First-principles data

compound; space group; system; theory; result; expt.
orthorhombic SrPtIn(2 1 0); #62; -; r²SCAN; surface energy 0.74 J/m²; -
beta-gallium(II) sulfide; -; -; r2SCAN+rVV10; volume 21.6 Å³ per atom; volume 21.57 Å³/atom (diffraction)
BaCdS2; Pnma; -; r²SCAN; bulk modulus 32 GPa; -
trigonal InSiS3; #162; -; r²SCAN; formation energy -0.73 eV per atom; -
SrZrF6; Cmme; -; r2SCAN+rVV10, without spin-orbit coupling, over all directions; electron effective mass 9.40 electron masses; -
pyrochlore lanthanum hafnate; #227; -; GGA-PBEsol; magnetic moment 0.00 μB per atom; -
YRh6P4; P-6; (10-10) surface; r²SCAN; surface energy 1.58 J/m²; -
orthorhombic MgZn2S3; #36; -; HSE06; volume 20.9 Å³ per atom; -
monoclinic Li2Zn3F8; #12; -; r²SCAN; formation energy -2.73 eV per atom; -
rhombohedral calcium stannate; #148; -; r2SCAN with the gap of HSE06, with independent particles; "highest principal long-wave refractive index 1.85; energy of the single oscillator that stands for its dispersion 10.6 eV"; -
BiAl2S4; P4/nnc; -; r²SCAN; "density 3.75 g/cm³; energy above competing phases -41 meV/atom; cohesive energy 4.07 eV/atom"; -
tetragonal BaZnCl4; #88; -; HSE06; theoretical least direct gap 6.18 eV; -
YIn(PO4)2; I-4m2; -; an optimally tuned hybrid (PBE-based, with a spin-orbit correction); theoretical excess of the least direct gap over the band gap, by the optimally tuned hybrid 0.00 eV; -
B2 ScCu; Pm-3m; -; r2SCAN+rVV10; "shear modulus 46 GPa; Young's modulus 119 GPa"; -
orthorhombic Ga2AlN3; #44; -; rev-vdW-DF2; "density 5.12 g/cm³; energy above competing phases 10 meV/atom"; -
monoclinic LiZnBO3; #9; -; HSE06; magnetic moment 0.00 μB per atom; -
zinc aluminate spinel; #227; -; r²SCAN; "lattice thermal conductivity along a at 300 K by the Boltzmann equation in r2SCAN 29.18 W/(m K); lattice thermal conductivity along b at 300 K by the Boltzmann equation in r2SCAN 29.18 W/(m K); lattice thermal conductivity along c at 300 K by the Boltzmann equation in r2SCAN 29.18 W/(m K); free path beyond which half of the heat is carried at 300 K by the Boltzmann equation in r2SCAN 109.0 nm; mean lattice thermal conductivity with one isotope of each element at 300 K by the Boltzmann equation in r2SCAN 30.08 W/(m K); share of the heat-carrying phonons' scattering that is by four-phonon collisions at 300 K by the Boltzmann equation in r2SCAN 2.7 %"; thermal conductivity 27.3 W/(m K) (ceramic, 97.0% dense, xenon flash)
monoclinic ordered CuGaTe0.5S1.5; #5; -; r²SCAN; "density 4.95 g/cm³; energy above competing phases 42 meV/atom; cohesive energy 3.64 eV/atom"; -
HfSb2; P4/nmm; (111) surface; r2SCAN+rVV10; work function 4.56 eV; -
hexagonal SrCa2Y6O12(10-10); #174; -; r²SCAN; surface energy 0.97 J/m²; -
Li4Sn2H; Cmmm; -; r²SCAN; magnetic moment 0.00 μB per atom; -
rhombohedral NiPdF6; #148; -; Boltzmann equation in the hybrid HSE06; "share of the lattice thermal conductivity that is tunnelling between modes at 300 K by the Boltzmann equation in HSE06 2.56 %; mean width of the phonons, as a share of their frequency, at 300 K by the Boltzmann equation in HSE06 2.23 %"; -
monoclinic Sc5NbN4; #12; -; r²SCAN; "shear modulus 111 GPa; Young's modulus 269 GPa"; -
orthorhombic Y3GaS6(1 3 1); #36; -; r2SCAN+rVV10; surface energy 0.83 J/m²; -